CeCuCd (P-62m): theory against experiment

Lattice constant c
- calculated, PBEsol: 4.264 Å
- measured: 4.116 Å

Lattice constant a
- calculated, PBEsol: 7.081 Å
- measured: 7.596 Å